| formula | symmetry | system | expt. | method | remark | result |
|---|---|---|---|---|---|---|
| CaAgTe2 | P4/mmm | - | - | PBEsol | - | E_form -0.70 eV/atom |
| PbO | P63mc | - | PbO (P4/nmm): smallest direct gap = 2.84 eV (300 K, optical absorption) | ωB97X | - | theoretical min. direct gap 6.822 eV |
| CSi7 | P-4m2 | - | - | LDA | - | N(E) within ~0.2 eV of EF 0.047 states/eV per atom |
| Ni7Ta | P-6m2 | - | - | PBEsol | - | E_form -0.15 eV/atom |
| TaCr8 | I4/mmm | - | - | MACE-MPA-0 (machine-learned potential) | without LO-TO splitting | top zone-centre optical mode 314 cm-1 |
| Al3Cu2 | I4/mmm | - | - | r²SCAN+rVV10 | - | mean atomic volume 13.7 A^3/atom |
| Rh4LaCaGe4 | P4/mmm | - | - | WC | doubtful: it includes the strain energy of another functional's geometry | E_form -0.87 eV/atom |
| SnGaCa | P63/mmc | 1 GPa | - | r2SCAN | - | mean atomic volume 25.1 A^3/atom |
| Mo3W2Ta3 | Pmmm | - | - | EAM (force field) | - | lowest ω_opt(Γ) (< 0 if imaginary) 103.3 cm-1 |
| La2FeScSe6 | Fm-3m | - | - | AM05 | - | magnetization M 0.09 μB/atom |
| TlLaSe2 | R-3m | - | - | HSE06 | - | theoretical energy band gap 2.22 eV |
| BiGaAu6 | Pmm2 | - | - | PET-MAD-S 1.6 (machine-learned potential) | doubtful: it relaxed to a cell whose proportions differ from the given one's by over 8% | mean atomic volume 19.8 A^3/atom |
| Ba2TcS4 | I4/mmm | - | - | PBEsol | - | mean atomic volume 23.5 A^3/atom |
| GaNiRu2Zr4 | R-3m | - | - | PBEsol | - | N(E) within ~0.2 eV of EF 0.796 states/eV per atom |
| NiFeF6 | R-3 | - | - | mBEEF | - | magnetization M 0.75 μB/atom |
| Sn4As3P | Pm-3m | - | - | LDA | - | theoretical energy band gap 0.00 eV |
| Ga4Co2Fe | I4/mmm | biaxially strained by +2.4% in the (001) plane | - | OFR2 | doubtful | magnetization M 0.01 μB/atom |
| Sn5Pt2 | R-3m | - | - | r2SCAN | - | c33 123.7 GPa; c44 31.24 GPa; Poisson's ratio (Hill) 0.346; polycrystalline P-wave velocity 3.636 km/s; polycrystalline shear wave velocity 1.766 km/s; elastic-constant Debye temperature TD 205.5 K |
| Al6Ir3Co3Ta4 | Fmm2 | ordered Fmm2 structure with 75% unlike-atom pairs | - | r2SCAN | - | cell parameter a 7.719 Å; unit-cell parameter b 7.746 Å; c 15.63 Å; calculated density 11.65 g cm⁻³; average nearest-neighbor distance ⟨dNN⟩ 2.685 Å |
| C8H4N2Se2 | P21/c | - | - | HSE06+D3 | - | theoretical energy band gap 3.72 eV |
| In2TeSe | P63mc | - | - | vdW-DF2 | - | E_form -0.44 eV/atom |
| CrMgRbCl6 | P312 | FM state | - | LDA | - | max. atomic spin moment ms 2.695 μB |
| Al2Mg3P4 | C2/c | - | - | PBEsol | - | static dielectric constant ε0 19.8 |
| Sc6UO12 | R-3 | - | - | PBEsol | - | c13 107.8 GPa; c33 278.5 GPa; c44 80.89 GPa; Poisson's ratio (Hill) 0.318; polycrystalline P-wave velocity 7.027 km/s; polycrystalline shear wave velocity 3.628 km/s |
| VSc2AsO8 | Amm2 | biaxially strained by +1.5% in the (001) plane | - | GW (G0W0@PBEsol) | - | absorption edge at α = 10 μm⁻¹ 6.080 eV; reflectance at 589 nm 9.472 %; RI at 589 nm 1.889; imaginary refractive index (589 nm) 0.000; RI at 193 nm 2.645; imaginary refractive index (193 nm) 0.514 |
| MgHg3S2Se2 | R3m | +1% biaxial strain in the (0001) plane | - | HSE06 | - | theoretical energy band gap 0.49 eV |
| TlDySe2 | R-3m | - | - | HISS | doubtful: the run may have ended in a false, metastable or unconverged electronic or spin state | max. atomic spin moment ms 4.816 μB |
| C10H12N2 | Cc | 2 GPa | - | non-SCC DFTB+LJ (tight binding) | - | theoretical min. direct gap 3.789 eV |
| SnGe3Se3Te | Amm2 | - | - | r2SCAN | - | absorption edge at α = 10 μm⁻¹ 0.952 eV; reflectance at 589 nm 66.14 %; RI at 589 nm 4.931; imaginary refractive index (589 nm) 4.804; RI at 193 nm 1.226; imaginary refractive index (193 nm) 1.891 |
| PtCo6Ge4 | P3m1 | biaxially strained by +3% in the (0001) plane | - | PBEsol+SOC | - | N(E) within ~0.4 eV of EF 1.124 states/eV per atom; max. atomic spin moment ms 1.414 μB; max. abs. orbital moment on a single atom 0.108 μB |
| Ga2Zr2Fe | P4/mbm | - | - | PET-OMat-S (machine-learned potential) | without LO-TO splitting | top zone-centre optical mode 290 cm-1 |
| AlCo2Ta2As | Ama2 | - | - | HSE06 | - | E − E(I-42d ordering) 7.237 meV atom⁻¹ |